First-principles data

Formula & Space group & Theory & Remark & E_f [eV per atom] & observed \\
\hline
ZrV3Si4 & Pm & optB86b-vdW & doubtful: it includes the strain energy of another functional's geometry & -0.5 & - \\
In5AlP4As2 & Cm & LDA & doubtful: it includes the strain energy of another functional's geometry & -0.3 & - \\
tetragonal barium iron niobium oxide (Ba₂FeNbO₆) & P4/mmm & PBEsol & - & -2.6 & - \\
monoclinic ordered GeS₀.₂₅Se₀.₇₅ & Cc & PET-MAD-S 1.6 (machine-learned potential) & doubtful: it includes the strain energy of another functional's geometry & -0.2 & - \\
hexagonal In₂VCS & P-6m2 & BLYP & - & 0.1 & - \\
trigonal HfSSe & P3m1 & LDA & - & -1.5 & - \\
monoclinic gold bismuth sulfide (AuBiS₄) & P2/m & PBEsol & - & -0.1 & - \\
B2 ZrRu & Pm-3m & LAK & - & -0.8 & formation enthalpy -137 kJ/mol (calorimetry) \\